Calculated properties

N4NbTi2Zr (P4/mmm)
functional: SevenNet-0 (machine-learned potential)
volume per atom: 10.8 Å³/atom

CdHg6S7 (R3m)
functional: HISS
calculated Eg^dir: 0.975 eV
hole effective mass (harmonic mean over directions): 0.236 mₑ

AsCa4P11 (P1), under biaxial strain of +2% in the (100) plane
functional: r²SCAN
lowest optical-branch frequency at the BZ center (negative for an imaginary mode): 53.48 cm^-1
average high-frequency dielectric constant: 9.092
long-wavelength index of refraction (isotropic average): 3.015

Sb4VW (Cm)
functional: PET-OMAD-S (machine-learned potential)
volume per atom: 20.6 Å³/atom

TiCuAl4 (Amm2)
functional: rMS-RPBEl
enthalpy of formation: -0.28 eV/atom

rock-salt PbSe (Fm-3m), under +3.6% shear between [001] and [110]
functional: r²SCAN
strain-induced change in total energy: 2.178 meV atom⁻¹
shear stress τ: 0.658 GPa

Al4CaO8Sr (F-43m)
functional: r2SCAN+D3(BJ)-ATM
hole effective mass (harmonic mean over directions): 2.434 mₑ

HIK2Se (P21/m)
functional: TM
electron effective mass: 0.35 mₑ

NbTa2C2 (R-3m)
functional: PBEsol
basal-plane resistivity scaling figure of merit (ρ0λ): 15.64 10⁻¹⁶ Ω m²
c-axis resistivity scaling figure of merit (ρ0λ): 9.465 10⁻¹⁶ Ω m²
Poisson's ratio (Hill): 0.248
longitudinal wave speed cL in a polycrystal: 6.330 km s⁻¹
S-wave velocity of the polycrystalline material: 3.663 km s⁻¹
Debye temperature from elastic wave velocities: 520.4 K

Pb2S3SeSn2 (R-3m), under uniaxial strain of -4.5% in the [0001] direction
functional: r²SCAN
volume per atom: 25.9 Å³/atom

Ag3CrTe4 (P-43m)
functional: TASK
magnetization M: 0.13 μ_B/atom

PdB (P4/nmm)
functional: HSEsol
remark: doubtful: the k-mesh, or the interpolation on it, may be too coarse
density of electronic states g(E) within roughly 0.2 eV on either side of the Fermi level: 0.179 states/eV per atom
mean Fermi velocity ⟨vF⟩: 6.234 10⁵ m/s

AlGaP2Se2Te6 (P1)
functional: LDA
hole effective mass (harmonic mean over directions): 0.617 mₑ

Al2O6W (P-31m)
functional: PET-OMat-S (machine-learned potential)
c44: 208.4 GPa
Poisson's ratio (Hill): 0.221
longitudinal wave speed cL in a polycrystal: 8.475 km s⁻¹
S-wave velocity of the polycrystalline material: 5.072 km s⁻¹
Debye temperature from elastic wave velocities: 784.4 K

WAu5 (R32)
functional: LAK
remark: doubtful: the cells may be in different spin or electronic states, so their differences needn't come from the stated change
density of electronic states g(E) within roughly 0.2 eV on either side of the Fermi level: 0.742 states/eV per atom

InO4P (I41/amd)
functional: r²SCAN
bulk modulus K: 163 GPa
experimental value: InO4P (Cmcm): bulk modulus = 97 GPa (powder, synchrotron XRD in a diamond anvil cell)

SrNiF6 (R-3)
functional: PBEsol
remark: doubtful
unit cell dimension a: 5.119 Å
length of lattice vector c: 14.23 Å

MgSe (R3m)
functional: HSE06
calculated band-gap energy: 3.63 eV
experimental value: MgSe (zincblende, F-43m): band gap = 4.0 eV

Mo2N3Zr (P4/nmm)
functional: PBEsol
enthalpy of formation: -0.84 eV/atom

Cd3SSeTe (P3m1)
functional: PET-OMat-S (machine-learned potential)
volume per atom: 30.6 Å³/atom

Al3AsSb2 (I-4m2), under biaxial strain of -2.4% in the (001) plane
functional: PBEsol on HSE06 bands with spin–orbit coupling
electron mobility (directional average, 300 K): 405.1 cm²/(V s)
mean mobility of electrons parallel to the strained plane at T = 300 K: 347.5 cm²/(V s)
μn (300 K, normal to strain plane): 520.4 cm²/(V s)
hole mobility at 300 K averaged over x, y and z: 1182 cm²/(V s)
in-plane averaged hole mobility μh (strained plane, T = 300 K): 1393 cm²/(V s)
mobility of holes along the normal to the strained plane at T = 300 K: 758.8 cm²/(V s)

AlAs, under +3.6% shear between [001] and [110]
functional: r²SCAN
mean nearest-neighbour distance: 2.441 Å
minimum first-shell distance around Al: 2.441 Å
longest center-to-vertex distance in the Al coordination polyhedron: 2.477 Å

F2Ge (P212121)
functional: r2SCAN+rVV10
volume per atom: 15.3 Å³/atom
experimental value: volume = 16.73 Å³/atom (diffraction)

Co2PdSn4 (R-3m), under biaxial strain of +2.25% in the (0001) plane
functional: PBEsol
density of electronic states g(E) within roughly 0.2 eV on either side of the Fermi level: 0.668 states/eV per atom
strain-induced change in total energy: 10.51 meV atom⁻¹
half-trace of the in-plane stress tensor (compression negative): 3.871 GPa